Experimentally, undoped SiO2 (amorphous, fused silica) has a band gap of 9.0 eV (298 K).
Task: estimate the PBEsol result for a neutral Li interstitial in SiO2 in P1 (24-atom cell).
Answer: calculated largest spacing between adjacent energy levels near the Fermi level 5.236 eV and calculated energy of the lowest unoccupied state relative to the highest occupied state 0.000 eV

Measurements on GaTe0.5Se0.5 (alloy, monoclinic, C2/m) find a band gap of 1.8 eV (nanostructure, photoluminescence).
Q: What does r²SCAN+D3(BJ) give for a Sb atom occupying a Te lattice site (SbTe) in ordered GaTe0.5Se0.5 in No. 187 (1 in 8)?
A: The calculated largest spacing between adjacent energy levels near the Fermi level is 0.242 eV and the calculated energy of the lowest unoccupied state relative to the highest occupied state is 0.000 eV.

Q: What does r²SCAN+rVV10 give for a neutral S-on-Se antisite (SSe) in HfSn2S5Se in No. 156 (36-atom cell)?
A: The calculated largest spacing between adjacent energy levels near the Fermi level is 1.221 eV and the calculated energy of the lowest unoccupied state relative to the highest occupied state is 1.221 eV.

Q: What does PBE0 give for ordered W0.25Mo0.75S1.5Se0.5 in No. 8?
A: The calculated largest spacing between adjacent energy levels near the Fermi level is 2.041 eV and the calculated energy of the lowest unoccupied state relative to the highest occupied state is 2.041 eV.

Q: What does r2SCAN give for F substituting for O (site 2 of 4) in Ba2SrHf3O9 in Cmmm (5.56% F)?
A: The calculated largest spacing between adjacent energy levels near the Fermi level is 4.252 eV and the calculated energy of the lowest unoccupied state relative to the highest occupied state is 0.000 eV.

Q: What does HSE06 give for a neutral O vacancy (VO) (next to 1 Zr) in ordered PbZr0.5Ti0.5O3 in No. 99 (30-atom cell)?
A: The calculated largest spacing between adjacent energy levels near the Fermi level is 1.659 eV and the calculated energy of the lowest unoccupied state relative to the highest occupied state is 1.627 eV.

Task: estimate the HSE06 result for Cu substituting for Mg in Be3MgO4 in I-42m (1 in 8).
Answer: calculated largest spacing between adjacent energy levels near the Fermi level 3.538 eV, calculated energy of the lowest unoccupied state relative to the highest occupied state 3.350 eV, net spin magnetisation per cell 1 μ_B and largest on-site spin moment 0.748 μ_B

Q: What does HSE06@PBE give for a neutral Te vacancy (VTe) (next to 3 W) in ordered W0.5Mo0.5Te2 in No. 187 (24-atom cell)?
A: The calculated largest spacing between adjacent energy levels near the Fermi level is 0.663 eV and the calculated energy of the lowest unoccupied state relative to the highest occupied state is 0.663 eV.